Calculated properties

| compound | symmetry | case | method | bulk modulus B$_0$ [GPa] | experiment |
|---|---|---|---|---|---|
| In$_3$P$_2$As | P6$_3$mc | - | LDA | 67 | - |
| CoCu$_3$Al$_5$ | P2/m | - | SevenNet-0 (machine-learned potential) | 86 | - |
| Pd | - | - | LDA | 230 | bulk modulus = 180.8 GPa (300 K) |
| CuZn$_2$AlSe$_4$ | I-42m | - | LDA | 74 | - |
| TiSiC$_2$ | P3m1 | - | PET-MAD-S 1.6 (machine-learned potential) | 183 | - |
| TiTaAl6 | C2/m | - | PET-OMAD-S (machine-learned potential) | 112 | - |
| Ga$_2$CS | R3m | - | PET-OMat-S (machine-learned potential) | 81 | - |
| YScGa$_2$N$_4$ | P2/m | - | LDA | 215 | - |
| ordered HgS$_{0.6}$Se$_{0.4}$ | I-4m2 | - | Stillinger-Weber (force field) | 61 | - |
| ordered Sc$_{0.5}$Ga$_{0.5}$N | R-3m | - | PET-OMAD-S+D3(BJ) (machine-learned potential) | 224 | - |
| Sr3AsCl3 | Pm-3m | - | PBEsol | 35 | - |
| GaAl$_2$AsSb$_2$ | P3m1 | - | PET-OMAD-S (machine-learned potential) | 54 | - |
| Li3CaMnAs3 | R-3 | - | PET-OMat-S (machine-learned potential) | 42 | - |
| Ge$_6$TeS$_2$Se$_3$ | Cm | - | PET-OMAD-S (machine-learned potential) | 31 | - |
| MgCu2-type BaPt$_2$ | - | - | PBEsol | 125 | - |
| CoFe | Cmmm | - | PBEsol | 219 | CoFe (Pm-3m): bulk modulus = 188 GPa (300 K) |
| TiNi$_3$ | Pm-3m | lattice fixed to that of FeNi$_3$ | SevenNet-0 (machine-learned potential) | 252 | - |
| L12 Ni$_3$Pd | Pm-3m | - | EAM (force field) | 157 | - |
| HfTaC2 | P4/mmm | on the lattice of VTaC2 | optB88-vdW | 476 | - |
| ordered Mg$_{0.75}$Zn$_{0.25}$F$_2$ | Cmmm | - | SevenNet-l3i5 (machine-learned potential) | 90 | - |
| Pd$_6$Ge$_2$Si | P-6 | - | PET-MAD-S 1.6 (machine-learned potential) | 156 | - |
| Li3Cu3NAs | Pmmm | - | PET-OMAD-S (machine-learned potential) | 44 | - |
| cubic perovskite PbHfO$_3$ | - | external pressure of 5 GPa | PBE | 187 | PbHfO3 (orthorhombic perovskite, Pbam) at ambient pressure: bulk modulus = 142 GPa |
| CuS | F-43m | - | PBEsol | 97 | - |
| t-Te | - | - | LDA | 39 | bulk modulus = 23 GPa (298 K) |
| β-LiAl | - | - | AM05 | 54 | - |
| In2B3N5 | C2 | - | PET-MAD-S 1.6 (machine-learned potential) | 206 | - |
| Pb2ZrTaO6 | Fm-3m | - | MACE-MPA-0 (machine-learned potential) | 152 | - |
| Ba$_2$BiSbO$_6$ | P4/mmm | - | CHGNet 0.3.0 (machine-learned potential) | 128 | - |
| ZrHfC2 | P4/mmm | - | PET-OMAD-S (machine-learned potential) | 224 | - |
| ordered W$_{0.25}$Mo$_{0.75}$Te$_2$ | Pmm2 | - | LDA | 53 | - |
| PrB$_6$ | Pm-3m | - | MACE-MPA-0 (machine-learned potential) | 198 | - |